According to r2SCAN, SnGe in Cmc21 has an average DOS within approximately ±0.2 eV of the Fermi level of 0.470 states/eV per atom, a mean Fermi velocity ⟨v_F⟩ of 9.077 10⁵ m/s, a ħω_p (directional average) of 6.612 eV and a directionally averaged resistivity–mean free path product of 12.11 10⁻¹⁶ Ω m².
According to r2SCAN, Ti₃C₂N in P3̄m1, no. 164 (on the lattice of Zr3C2N) has an average DOS within approximately ±0.2 eV of the Fermi level of 0.296 states/eV per atom.
At the r2SCAN level, In₅ZnCa in P4/mmm, no. 123 shows an average DOS within approximately ±0.2 eV of the Fermi level of 0.375 states/eV per atom.
According to LDA, B2 VRu in Pm-3m (+1.5% uniaxial strain along [111]) has an average DOS within approximately ±0.2 eV of the Fermi level of 1.569 states/eV per atom, a mean Fermi velocity ⟨v_F⟩ of 3.100 10⁵ m/s, a strain energy of 2.384 meV atom⁻¹ and a uniaxial stress (tension positive) of 4.211 GPa.
According to HSE06, Ga₅Si in P6̄2m, no. 189 has an average DOS within approximately ±0.2 eV of the Fermi level of 0.338 states/eV per atom.
At the OFR2 level, InAlCd₄Sr₂Si₂ in C2, no. 5 shows an average DOS within approximately ±0.2 eV of the Fermi level of 0.224 states/eV per atom.
At the M06-SX level, TaCo2Al in Fm-3m (-2.25% biaxial strain in the (001) plane, other dimensions held) shows an average DOS within approximately ±0.2 eV of the Fermi level of 0.109 states/eV per atom, a near-E_F spin polarization of 98.12 % and a max. atomic spin moment m_s of 1.361 μB. Experimentally, unstrained TaCo2Al (Fm-3m) has an ordered moment of 0.75 μB (for Co).
According to TASK, MoNbSSe₃ in P3m1, no. 156 has an average DOS within approximately ±0.2 eV of the Fermi level of 0.423 states/eV per atom.
According to HSE03, AgCuAl4 in P3m1 (remark: doubtful) has an average DOS within approximately ±0.2 eV of the Fermi level of 0.249 states/eV per atom.
According to r2SCAN, MoTi₃Si₂ in Fmm2, no. 42 (+1% uniaxial strain along [010]) has an average DOS within approximately ±0.2 eV of the Fermi level of 0.737 states/eV per atom, a strain energy of 1.435 meV atom⁻¹ and a uniaxial stress (tension positive) of 2.883 GPa.
According to AM05, PtPdB₂ in I4̄m2, no. 119 (at 4.5 GPa) has an average DOS within approximately ±0.2 eV of the Fermi level of 0.157 states/eV per atom and a mean Fermi velocity ⟨v_F⟩ of 6.066 10⁵ m/s.
At the PBEsol level, LiO₈ in Cm, no. 8 (+3% shear strain between [010] and [100]) shows an average DOS within approximately ±0.2 eV of the Fermi level of 0.290 states/eV per atom, a strain energy of 0.557 meV atom⁻¹ and a shearing stress of 0.702 GPa.